We ran r2SCAN meta-GGA on LiCu₈ [C2/m, No. 12] and found that its density of states within about 0.4 eV of the Fermi level is 0.283 states/eV per atom.
When a neutral Ge interstitial in SnGe7 [C2/m] (32-atom cell) is calculated with HISS, the density of states within about 0.4 eV of the Fermi level is 0.064 states/eV per atom.
We ran PET-MAD-S 1.6 (machine-learned potential) on neutral Au on the Y site in Ca₂YAu₃ [Cmmm, No. 65] (24-atom simulation cell, with respect to the elemental phases) and found that its formation energy is 0.3 eV.
We ran vdW-DF2 on a neutral Nb interstitial in Ti4NbAl5 [Cm] (30-atom cell) (remark: doubtful: a label or description may not fit the structure that was computed) and found that its density of states within about 0.4 eV of the Fermi level is 0.784 states/eV per atom.
When Mo₂Se₃Te [Imm2, No. 44] is calculated with DFT-LDA (remark: doubtful: it includes the strain energy of another functional's geometry), the formation energy is -0.6 eV/atom.
We ran r2SCAN+rVV10 on neutral Ni on the Sn site (site 3 of 3) in Sr₂PdNi₃Sn₄ [P4̄m2, No. 115] (30-atom simulation cell) and found that its density of states within about 0.4 eV of the Fermi level is 0.609 states/eV per atom.
We ran PET-OMAD-S (machine-learned potential) on PtPd4Au4 [I4/mmm] and found that its volume is 16 Å³/atom.
We ran MACE-MPA-0 (machine-learned potential) on BaMgSe₂O₈ [R3̄, No. 148] and found that its elastic constant C44 is 25.11 GPa, its highest zone-centre vibration of the computed cell is 838.2 cm⁻¹, its Poisson's ratio (Hill average) is 0.253, its longitudinal speed of sound in a polycrystal is 4.197 km/s, its transverse speed of sound in a polycrystal is 2.413 km/s and its elastic Debye temperature is 326.3 K.
We ran HSE06 hybrid DFT on neutral Te on the Se site in LaAgSeTe [P2₁/c, No. 14] (32-atom simulation cell) and found that its largest shift of a host atom is 0.144 Å.
When Sr₂TaNb₄CO₈ [Fmm2, No. 42] (intermediate pair) is calculated with HISS (remark: doubtful: it includes the strain energy of another functional's geometry), the interaction energy of the pair (negative for attraction) is 0.525 eV.
When L21 ZrCu₂In is calculated with HSE06 hybrid DFT, the calculated band gap is 0.0 eV.
We ran vdW-DF on an Au-for-Sn substitution in tetragonal rutile SnO₂ (sublattice concentration 1/8) (remark: doubtful) and found that its net spin moment of the cell is 0.469 μB and its largest spin moment on one atom is 0.165 μB.
Measurements on Nb5Se4 (I4/m) find a band gap of 0 eV (a metal, no gap). We ran HSE03 on Nb₅Se₄ [I4/m, No. 87] and found that its calculated band gap is 0.0 eV.
When Zn substituting for Cu in KNa2Cu3P2 [R-3m] (1 in 12) is calculated with r2SCAN meta-GGA, the lattice constant a is 5.276 Å, the lattice constant c is 19.43 Å, the mean distance from the doped site to its 2 nearest neighbours is 2.285 Å and the change in volume per atom is 0.167 %.
When Mg₂RuIn [Cmcm, No. 63] is calculated with GGA-PBEsol, the calculated band gap is 0.0 eV.
We ran HSE06+D3(BJ) on a Te-for-P substitution (site 2 of 5) in SbP₅ [Cm, No. 8] (sublattice concentration 1/30) and found that its calculated gap between filled and empty levels is 0.000 eV.
We ran GGA-PBEsol on a (101̄1)-oriented film of Au₃SnBi₃ (roughly 14 angstroms thick, using the ordered phase's crystallographic axes, outermost bismuth atoms replaced by antimony) and found that its mean distance to the nearest neighbour is 2.776 Å, its height between the outermost atoms is 11.18 Å and its distance from a replaced site to the nearest atom of the rest of the film is 2.680 Å.
When the (101̄0) surface of HfPtAl [P6̄2m, No. 189] (18.4 Å thick) is calculated with MACE-MPA-0 (machine-learned potential), the surface energy is 1.9 J/m2.
When a nanosheet of HfSn₂S₂Se₄ [C2/m, No. 12] (2 layers thick) is calculated with rev-vdW-DF2, the calculated band gap is 0.3 eV.
We ran HSE06+D3(BJ) on a Be-for-Ga substitution in hexagonal GaTe [P6₃/mmc, No. 194] (doped with 25% beryllium) and found that its calculated gap between filled and empty levels is 0.000 eV.
When WRh₆Sn [P4/mmm, No. 123] is calculated with GGA-PBEsol, the density of states within about 0.4 eV of the Fermi level is 0.688 states/eV per atom.
When a neutral Al vacancy (next to 4 Sb) in Al₅AsSb₄ [I4̄, No. 82] (40-atom simulation cell) is calculated with r2SCAN meta-GGA (remark: doubtful: the moment doesn't fit the electron count, so bands are partly filled on this k-mesh), the calculated widest gap near the Fermi level is 1.213 eV and the calculated gap between filled and empty levels is 0.000 eV.
When the (001) surface of Sr₂Ga₃ [Cmcm, No. 63] (10.8 Å thick) is calculated with SOGGA (remark: doubtful: it includes the strain energy of another functional's geometry), the surface energy is 0.9 J/m2.
We ran r2SCAN meta-GGA on BaMnRhP₂ [I4̄m2, No. 119] and found that its formation energy is -0.9 eV/atom.